LDA (VWN) gives MoSeTe (P6̄m2, #187) a hole mass (harmonic mean over directions) of 0.769 m_e.
GGA-PBEsol predicts that HfTiSe4 (R-3m) (at 6 GPa) has a density of states within about 0.2 eV of the Fermi level of 0.530 states/eV per atom.
LDA predicts that WC-type MoN (biaxial ε∥ = +0.8%, (0001) plane) has a density of states within about 0.2 eV of the Fermi level of 0.528 states/eV per atom, a mean Fermi velocity of 6.370 10⁵ m/s, an energy relative to the unstrained cell of 2.741 meV/atom and a mean in-plane stress, positive in tension of 5.369 GPa.
revPBE predicts that KSnAs (P6₃/mmc, #194) (remark: doubtful: it includes the strain energy of another functional's geometry) has a formation energy of -0.17 eV per atom.
PET-OMat-S (machine-learned potential) gives a 2D slab of CaH₂O₂ a lowest optical phonon at the zone centre (negative if imaginary) of 237.2 cm⁻¹.
LDA predicts that La₂ScV (Pmm2, #25) has a formation energy of 0.50 eV per atom.
MACE-MPA-0 (machine-learned potential) gives PbSn₄S₅ (I4/mmm, #139) (+1% [001] uniaxial strain) an energy relative to the unstrained cell of 0.811 meV/atom and a uniaxial stress, positive in tension of 1.009 GPa.
r²SCAN predicts that Pb2TiRuO6 (Pmm2) (remark: doubtful: it includes the strain energy of another functional's geometry) has a formation energy of -1.87 eV per atom.
GGA-PBE gives ordered NiGe₀.₅Si₀.₅ (Pmn2₁, #31) (biaxial ε∥ = +1%, (010) plane) a density of states within about 0.2 eV of the Fermi level of 0.318 states/eV per atom, an energy relative to the unstrained cell of 1.757 meV/atom and a mean in-plane stress, positive in tension of 2.252 GPa.
GGA-PBE predicts that KLaSn2O6 (P4/mmm) (+1% biaxial strain in the (110) plane) has a strain normal to the (110) plane of -0.688 %.
GW (G0W0 from LDA) predicts that ordered W₀.₅Mo₀.₅Te₂ (P6̄m2, #187) has a calculated band gap of 0.91 eV.
rigid-ion Morse (force field) predicts that SrZrO₃ (Amm2, #38) (remark: doubtful) has a volume of 14.4 Å³ per atom. Measurements on SrZrO3 (Pnma) find a volume of 13.79 Å³/atom (diffraction).
GGA-PBE predicts that cubic RbCdF₃ has a calculated band gap of 3.17 eV.
GGA-PBEsol predicts that Al₃As₂Sb (Imm2, #44) (biaxial ε∥ = -2%, (001) plane) has a calculated smallest direct gap of 0.892 eV.
GLLB-SC gives beta-quartz SiO₂ (biaxial ε∥ = -1.5%, (101̄0) plane) (remark: doubtful) a hole mass (harmonic mean over directions) of 3.141 m_e.
PET-MAD-S 1.6 (machine-learned potential) predicts that M'-type YTaO₄ has a volume of 12.3 Å³ per atom. As measured, YTaO4 (P2/c) has a volume of 12.22 Å³/atom (diffraction).
GGA-PBE predicts that NaLiClBr (R3m) has a volume of 22.0 Å³ per atom.
GGA-PBEsol gives rock-salt ZrN (+1.5% [001] uniaxial strain) a lowest optical phonon at the zone centre (negative if imaginary) of 460.4 cm⁻¹.
HSE06@PBE gives ordered Mg₀.₅Zn₀.₅O (P3m1, #156) (biaxial ε∥ = +1.5%, (0001) plane) a calculated band gap of 3.57 eV. Experiment gives Mg0.5Zn0.5O (alloy, P63mc) a band gap of 4.5 eV (film).
GGA-PBE gives TiNbMo2O10 (P4mm) (remark: doubtful) a lattice constant c of 4.212 Å.
SevenNet-0 (machine-learned potential) gives ordered ScIn₀.₅Al₀.₅O₃ (R3, #146) a lowest optical phonon at the zone centre (negative if imaginary) of 153.1 cm⁻¹.
SevenNet-l3i5 (machine-learned potential) predicts that CoAg₂Cu (Ama2, #40) (+2% [010] uniaxial strain) has an energy relative to the unstrained cell of 0.978 meV/atom and a uniaxial stress, positive in tension of 1.027 GPa.
r²SCAN predicts that WNi (P4/mmm, #123) has a density of states within about 0.2 eV of the Fermi level of 0.836 states/eV per atom and a mean Fermi velocity of 4.357 10⁵ m/s.
HSE06 gives PbV₂O₆ (Pnma, #62) a calculated smallest direct gap of 3.257 eV. As measured, it has a band gap of 2.6 eV.
r²SCAN gives BaFeO₃ (P6₃/mmc, #194) (shear strain of +6.75% between the [11̄00] and [112̄0] directions) a density of states within about 0.2 eV of the Fermi level of 0.298 states/eV per atom, a spin polarisation near the Fermi level of -100 % and a largest spin moment on one atom of 1.729 μB.
GGA-PBE predicts that HfZrO4 (Cmmm) (+3% uniaxial strain along [001]) has a static dielectric constant of 40.7. Experiment gives Hf0.5Zr0.5O2 (alloy, mixed orthorhombic/tetragonal) a static permittivity of 61 (298 K, 10 nm ALD film, oxygen-deficient (0.1 s ozone dose), 1 kHz, zero bias, small-signal capacitance).
rVV10 gives SnBiSbSe₄ (R3m, #160) (remark: without LO-TO splitting) a highest zone-center phonon of 178 cm⁻¹.
GGA-PBE predicts that ordered Sn₀.₇₅Si₀.₂₅O₂ (Pmmm, #47) (biaxial ε∥ = +2%, (010) plane) has a lattice constant a of 3.179 Å, a lattice constant b of 6.531 Å, a lattice constant c of 6.838 Å, a density of 5.991 g/cm³, a mean distance to the nearest neighbour of 1.983 Å and a shortest distance from Si to its first shell of neighbours of 1.851 Å.
GFN1-xTB (tight binding) gives Ge9Si (Imm2) a bulk modulus of 69 GPa.
MACE-MPA-0 (machine-learned potential) predicts that CoCu (P3̄m1, #164) has a volume of 11.5 Å³ per atom.
GGA-PBEsol predicts that a 2D slab of ordered GeS₀.₅Se₀.₅ has an electron affinity of 3.38 eV.
GGA-PBEsol gives Pb2SnTiO6 (Pmm2) an electron effective mass of 0.62 electron masses.